Calculated properties

| formula | space group | case | method | result | experiment |
|---|---|---|---|---|---|
| rock-salt sodium bromide | Fm-3m, no. 225 | at 2 GPa | PET-OMAD-S (machine-learned potential) | cell volume per atom 24.1 Å3/atom | NaBr (Fm-3m) at ambient pressure: volume 26.65 Å³/atom (305 K, diffraction) |
| rock-salt scandium(III) nitride | Fm-3m, no. 225 | - | WC | mean density of states in a window of roughly ±0.4 eV centred on E_F 0.039 states/eV per atom | - |
| Y-Mg compound YMg | R-3m, no. 166 | - | WC | cell volume per atom 26.6 Å3/atom | YMg (Pm-3m): volume 27.65 Å³/atom (diffraction) |
| AgCuAl3 | P3m1 | - | LDA | cell volume per atom 15.6 Å3/atom | - |
| In2AlSb3 | I-4m2 | on the lattice of Ga2AlSb3 | GGA-PBEsol | avg. NN distance r_NN 2.636 Å; average distance from the In site to its 4 nearest neighbors 2.696 Å | - |
| lithium barium arsenide LiBaAs | P-6m2, no. 187 | at 1.5 GPa | LDA | electron band mass 0.12 m₀ | - |
| hafnium zirconium nitride Hf3ZrN4 | Pm-3m, no. 221 | - | GGA-PBEsol | longitudinal acoustic velocity (polycrystalline average) 6.413 km s⁻¹; transverse sound velocity v_t of the polycrystalline aggregate 3.671 km s⁻¹; Debye temperature (elastic) 538.4 K | - |
| α-titanium | P6_3/mmc, no. 194 | - | GGA-PBE | cell volume per atom 17.3 Å3/atom | volume 17.66 Å³/atom (diffraction) |
| Zn3STe2 | I-4m2 | - | PBEsol+D3 | hole effective mass m_h* harmonically averaged over directions 0.240 m₀; shear modulus (VRH average) 24.09 GPa; E_Hill 65.11 GPa; elastic stiffness c11 109.3 GPa; elastic stiffness c12 44.04 GPa | - |
| BaAgTeF | P4/nmm, no. 129 | - | GGA-PBEsol | B_0 49 GPa | - |
| calcium lead selenide CaPb3Se4 | Pm-3m, no. 221 | - | GGA-PBE | ΔH_f -0.92 eV atom⁻¹ | - |
| MoSiC2 | P6_3mc, no. 186 | - | r²SCAN | ρ_calc 5.283 g cm⁻³; avg. NN distance r_NN 1.930 Å; lattice parameter a 3.106 Å; c-axis length 11.14 Å; average distance from the Mo site to its 4 nearest neighbors 2.048 Å | - |
| hexagonal vanadium diboride | - | - | LDA | cell volume per atom 7.5 Å3/atom | volume 7.82 Å³/atom (diffraction) |
| potassium yttrium sulfide KYS2 | R-3m, no. 166 | - | PET-OMat-S (machine-learned potential) | ΔH_f -1.91 eV atom⁻¹ | - |
| hexagonal lanthanum oxysulphide | - | +4.5% biaxial strain in the (0001) plane | GGA-PBEsol | E_strain 39.20 meV atom⁻¹; average in-plane stress (tensile positive) 6.740 GPa | - |
| TlGaSe2 | I4/mcm | - | GGA-PBEsol | cell volume per atom 25.3 Å3/atom | volume 26.01 Å³/atom (diffraction) |
| GaB2P3 | I-4m2, no. 119 | - | PET-MAD-S 1.6 (machine-learned potential) | B_0 135 GPa | - |
| fluorite CdF2 | Fm-3m | +0.8% biaxial strain in the (001) plane | PET-OMAD-S (machine-learned potential) | cell volume per atom 13.2 Å3/atom | unstrained CdF2 (Fm-3m): volume 13.03 Å³/atom (diffraction) |
| NbP | I41md | - | PET-OMAD-S (machine-learned potential) | shear modulus (VRH average) 92.13 GPa; E_Hill 235.4 GPa; elastic stiffness c11 288.3 GPa; elastic stiffness c12 153.3 GPa; elastic stiffness c13 121.0 GPa; elastic stiffness c33 237.2 GPa | C11 350 GPa (tetragonal non-centrosymmetric, single crystal, 77 K, ultrasound pulse-echo), C33 280 GPa (tetragonal, 1.8 K, ultrasound pulse-echo with density) |
| Mo-Rh-Co compound MoRhCo2 | P4/mmm, no. 123 | - | MACE-MPA-0 (machine-learned potential) | cell volume per atom 12.7 Å3/atom | - |
| Mo-Al compound Mo3Al5 | P4/mmm, no. 123 | - | r²SCAN | mean density of states in a window of roughly ±0.2 eV centred on E_F 0.610 states/eV per atom | - |
| B32 LiCd | - | - | LDA (VWN) | mean density of states in a window of roughly ±0.2 eV centred on E_F 0.328 states/eV per atom; avg. Fermi velocity v_F 10.25 10⁵ m/s | - |
| zinc-blende ZnS | F-43m | +0.5% uniaxial strain along [111] | Stillinger-Weber (force field) | cell volume per atom 19.8 Å3/atom | unstrained ZnS (F-43m): volume 20.51 Å³/atom (diffraction) |
| indium gallium nitride InGaN2 | R-3m, no. 166 | - | PET-OMat-S (machine-learned potential) | cell volume per atom 11.4 Å3/atom | - |